First-principles data

Formula, Symmetry, Case, Theory, Remark, Result, experiment
F4KNaNi, "Fmm2, no. 42", P = 2.5 GPa, PBE, -, net magnetization 0.00 μB/atom, -
Pb3NSb, Pm-3m, -, PBE, without LO-TO splitting, highest phonon wavenumber at q = 0 (without LO–TO splitting) 71 cm⁻¹, -
Zn5S3Se2, I-4m2, -, PET-OMat-S (machine-learned potential), -, enthalpy of formation -0.77 eV per atom, -
NbO6Sn2Ti, "I4mm, no. 107", +1.5% (001) biaxial strain, PBEsol, -, a-axis length 5.675 Å; lattice constant c 8.078 Å; mass per unit volume 6.053 g/cc; average nearest-neighbour interatomic distance 2.018 Å; shortest O nearest-neighbour distance 1.797 Å; distance from O to its farthest first-shell neighbor 2.041 Å, -
Bi6Se5Te, "P3m1, no. 156", -, LDA, doubtful: it includes the strain energy of another functional's geometry, enthalpy of formation -0.26 eV per atom, -
L10 PdFe, P4/mmm, spins alternating (001) planes, PBE, -, density of states within about 0.4 eV of the Fermi energy 0.999 states/eV per atom; maximum site-projected spin moment 2.951 Bohr magnetons, "PdFe (P4/mmm): ordered moment = 3.01 μB (for Fe, extrapolated from room temperature to 0 K, by neutron diffraction)"
thortveitite-type zinc pyrovanadate, -, "uniaxial [100] strain of -3.6%, laterally clamped", LDA, -, electron effective mass m* 1.33 m_0, -
Al3Ga3N5P, "Cm, no. 8", -1.5% (001) biaxial strain, MACE-MPA-0 (machine-learned potential), -, strain energy per atom 4.575 meV atom⁻¹; average in-plane stress (tensile positive) -3.900 GPa, -